DFT results

r²SCAN+U with the gap of HSE06, with independent particles predicts that kagome-staircase nickel orthovanadate has an imaginary part of the film's refractive index at 193 nm of 1.33 and a refractive index n of the film at 193 nm of 2.29. HSE06 predicts that hexagonal cuprous sulfide (Cu2S) [P63/mcm] has a volume per atom of 17.0 Å³/atom. Experiment gives Cu2S (P43212) a volume of 15.02 Å³/atom (diffraction). r²SCAN's bands fitted to HSE06's (with spin-orbit coupling) predicts that tetragonal BaSrHgSn [P4/nmm] (temperature: 300, bands: hse06, carriers: holes, doping: 19) has a band-gap energy of the bands employed, from HSE06 with spin-orbit coupling (SOC) of 0.19 eV. r²SCAN predicts that trigonal Ba10Ru6O31 [P31m] has a G of 23 GPa and a Young's modulus of 61 GPa. r²SCAN predicts that rhombohedral LuScPdB3C3Bi (0001) [R3] has an E_surf of 1.49 J m-2. r²SCAN predicts that cubic Mg8Pd9Sn8 [F-43m] has a 633 nm reflectivity contrast between light polarizations of 0 points. r²SCAN+rVV10 predicts that orthorhombic LaTe2S [Cmcm] has a degree of current spin polarization (negative when minority-spin dominated) of 0.00 %, an rms electron velocity at the Fermi level of 4.40 10⁵ m/s, a minimum directional plasma frequency of 0.53 eV, a ρλ product of 29.5 10⁻¹⁶ Ω m², a ρλ figure of merit along the optimum axis of 12.2 10⁻¹⁶ Ω m² and a worst-axis ρλ product of 595.4 10⁻¹⁶ Ω m². r²SCAN+rVV10 predicts that tetragonal gallium(III) nitride (GaN) [P4/nmm] has an electron density-of-states effective mass of 0.42 m0, a density of states effective mass of holes m_dh of 2.89 m0, a minimum energy separation to the next conduction band for states near the CBM of 0.48 eV, a lightest principal electron mass of 0.25 m0, a maximum directional electron effective mass of 1.21 m0 and an energy separation between the CBM and the opposite-spin conduction band edge of 0.00 eV. In experiments on GaN (phase not stated), the electron mass is 0.2 m_e (weighted average over directions). r²SCAN+rVV10 gives triclinic Cu2InAlSeS3 (100) [P1] an E_surf of 0.65 J m-2. DD-r²SCANH with spin-orbit coupling predicts that hexagonal KTaS2 [P63/mmc] has a DD-r²SCANH direct–fundamental gap difference E_g,dir − E_g of 0.23 eV. anisotropic Eliashberg theory in r²SCAN gives rhombohedral Ti3NbN4 [R3m] a T_c (anisotropic Eliashberg, r2SCAN, any SOC correction included) of 3.6 K. perturbation theory (r²SCAN) predicts that tetragonal Tl2InGaTe4 [P4/nbm] (temperature: 600, bands: hse06, carriers: electrons, doping: 19) has an electronic contribution to the dielectric constant as entered in AMSET of 11.5. r²SCAN gives tetragonal MoON [I41md] a formation enthalpy of -1.07 eV atom⁻¹. r²SCAN gives orthorhombic CaAg2Si2 (112) [Pmma] an E_surf of 0.82 J m-2. linear response in r²SCAN gives tetragonal ScHf5C6 [P4/mmm] an electron-phonon coupling constant of 0.21. HSE06 gives rhombohedral CdGaAsS [R3m] a theoretical E_g (direct) of 1.47 eV. DD-r²SCANH predicts that rhombohedral lithium metavanadate (LiVO3) [R-3] has a theoretical electronic band gap of 4.62 eV. In experiments on LiVO3 (C2/c), the band gap is 3.1 eV (powder, 295 K, diffuse reflectance). r²SCAN+rVV10 predicts that BiNF [R3m] has a plasma frequency along the a axis of 2.19 eV, an intraband plasma frequency for b-axis polarisation of 2.19 eV, a plasma energy along the c direction of 0.55 eV and a ħω_p (largest principal component) of 2.19 eV. r²SCAN+rVV10 predicts that orthorhombic K2BaHgSb2 [Pmc21] has a formation enthalpy of -0.75 eV atom⁻¹. r²SCAN predicts that hexagonal Ti2VMoC4 [P63/mmc] has a volume per atom of 9.8 Å³/atom. r²SCAN gives TiGe3O8 [Cmmm] a bulk modulus of 246 GPa. r²SCAN predicts that tetragonal CoSc6N4 [I4/mmm] (remark: the magnetic order is undecided) has a max. atomic moment of 1.25 Bohr magnetons, a saturation magnetisation μ_0M_s of 0.03 T, a Fermi-level spin polarization magnitude of 45 % and a ferromagnetic stabilization energy relative to the lowest competing magnetic order of 1 meV per magnetic atom. r²SCAN predicts that orthorhombic Cs3KRe2N6 [Cmc21] has a bulk modulus of 28 GPa. r²SCAN+rVV10 predicts that trigonal ZnSi3As2 [P-3m1] has a theoretical density of 3.93 g cm⁻³, a decomposition energy (negative if stable) of 153 meV per atom, a cohesive energy of 3.73 eV atom⁻¹ and a density of states at the Fermi level of 0.06 per eV per atom.